crystal	symmetry	case	functional	remark	calculated widest band gap in the vicinity of the Fermi level [eV]	calculated HOMO-LUMO energy gap ΔEHL [eV]	lab value
InAl₅P₆	P3m1, No. 156	neutral aluminum-site vacancy (V_{Al}) (site 1 of 5), 48-atom cell	DFT (PBEsol)	doubtful: the moment doesn't fit the electron count, so bands are partly filled on this k-mesh	1.019	0.000	-
Rb₂Cs₂PCl	R3̄m, No. 166	selenium dopant on a chlorine site (Se_{Cl}), 1 in 4	PBE+D4	-	0.269	0.000	-
beta-Si₃N₄	P6₃/m, No. 176	-	PBE+D3(BJ)	-	4.341	4.341	Si3N4 (amorphous): band gap = 5.0 eV (298 K)
SnGeSiN₄	Pm, No. 6	-	HSE06@PBE	-	2.841	2.841	-
MgZn₃O₄	Cm, No. 8	-	revPBE	-	1.553	1.553	MgZn3O4 (alloy, P63mc): band gap = 3.83 eV (film, optical absorption)
CaH₁₂O₆Br₂	P321, No. 150	neutral bromine-site vacancy (V_{Br}), 42-atom cell	r2SCAN meta-GGA	-	3.690	0.000	-
MgSiO₃	C2/m, No. 12	-	DFT (PBE)	-	4.676	4.676	MgSiO3 (enstatite, Pbca): band gap = 8.8 eV (300 K, normal-incidence specular reflectance)
Y₄MgZnSe₈	I4̄m2, No. 119	sulfur dopant on a selenium site (S_{Se}) (next to 1 Mg and 3 Y), 1 in 16	PBE0@PBE	-	2.304	2.304	-
Li8P2BrCl	P2/m	-	HSE06 hybrid DFT	-	1.587	1.587	-
HfZr₃O₈	Amm2, No. 38	neutral oxygen-site vacancy (V_{O}) (site 1 of 6), 24-atom cell	HSE06@PBE	-	3.741	2.128	-
Zr2HfSiO8	Cmmm	-	DFT (PBE)	-	2.501	2.501	-
Zr3Si3N8	R3	-	HSE06@PBE	-	3.868	3.868	-
In₂Ga₂SSe₃	P3m1, No. 156	neutral antisite selenium on the sulfur sublattice (Se_{S}), 32-atom cell	PBE0@PBE	-	1.845	1.845	-
SnGeSe₂	Pmn2₁, No. 31	-	rev-vdW-DF2	doubtful	0.680	0.680	-
InGaZnO4	R3m	N substituting for O (next to 3 In and 1 Zn), 25% N	DFT (PBEsol)	-	0.367	0.000	undoped InGaZnO4 (R-3m): band gap = 3.5 eV (single crystal)
MgZnIn₄O₈	F4̄3m, No. 216	fluorine dopant on an oxygen site (F_{O}) (next to 3 In and 1 Zn), 3.12% F	DFT (PBEsol)	-	1.433	0.000	-
CdGeO₃	R3̄c, No. 167	gallium dopant on a germanium site (Ga_{Ge}), 1 in 8	DFT (PBEsol)	-	1.242	0.000	-
TiO₂	Pnma, No. 62	-	r2SCAN meta-GGA	-	3.600	3.600	TiO2 (anatase, I41/amd): band gap = 3.2 eV (bulk value)
MgSb₂O₆	P4₂/mnm, No. 136	neutral antimony-site vacancy (V_{Sb}), 36-atom cell	DFT-LDA	-	1.085	0.000	undoped MgSb2O6 (P42/mnm): optical gap = 4.05 eV (the middle of three measurements from 3.86 to 4.3 eV, at an unstated temperature)
Cs₂RbTaO₈	I4̄2m, No. 121	-	HSE06+D3(BJ)	-	5.593	5.593	-
LiGaS2	R3m	-	MS2	-	1.014	1.014	LiGaS2 (orthorhombic Pna21): band gap = 4.15 eV (single crystal, optical absorption)
PbMgSe₂	R3̄m, No. 166	antimony dopant on a magnesium site (Sb_{Mg}), 1 in 7	mBJ	-	1.028	0.000	-
InGa₂Al₃As₆	P1, No. 1	antimony dopant on an arsenic site (Sb_{As}) (site 4 of 6), 1 in 12	PBE0@PBE	-	1.860	1.860	-
MgCdSSe	R3m, No. 160	-	DFT (PBEsol)	-	1.588	1.588	-